formula, space group, theory, result, measured
D024 ZrPd3, P6_3/mmc, r²SCAN+rVV10, atomic volume 15.8 Å³ per atom, volume = 15.74 Å³/atom (diffraction)
LaCuOSe, P4/nmm, HSEsol, E_f -2.25 eV atom⁻¹, -
α-magnesium orthosilicate, -, BEEF-vdW, B0 115 GPa, "bulk modulus = 129 GPa (olivine, single crystal, Brillouin scattering)"
pyrite-type osmium disulfide, Pa-3, "r²SCAN+rVV10, corrected for spin-orbit coupling", calculated minimum vertical gap between the valence and conduction bands 0.20 eV, -
rock-salt PbTe, Fm-3m, vdW-DF2, longitudinal acoustic velocity (vL) 2.90 km/s; shear-wave speed 1.69 km/s; Debye temperature 159 K, "longitudinal speed of sound = 2910 m/s (rock-salt, ultrasonic), transverse speed of sound = 1600 m/s (NaCl type), Debye temperature = 125 K (cubic, single crystal)"
CaSnO3, Pnma, LAK, C33 270 GPa; C44 78.8 GPa; C66 95.2 GPa, -
Cs2HgSe2, Pbam, optB88-vdW, atomic volume 40.6 Å³ per atom, "volume = 39.83 Å³/atom (100 K, diffraction)"
KEuSiS4, P2_1, RPBE, atomic volume 28.7 Å³ per atom, "volume = 24.64 Å³/atom (170 K, diffraction)"